MgW (Cmmm), +0.75% biaxial strain in the (001) plane by PET-OMAD-S (machine-learned potential) → volume 17 Å³ per atom; vs measured: unstrained MgW (P2/c): volume = 32.58 Å³/atom (diffraction)
Ge4Si3Sn (Amm2) by DFT (r2SCAN) → volume 23 Å³ per atom
SSeZn2 (P3m1), external pressure of 2 GPa by PBE+D3 → volume 20 Å³ per atom
Te5Tl2 (I4/m) by DFT (r2SCAN) → volume 37 Å³ per atom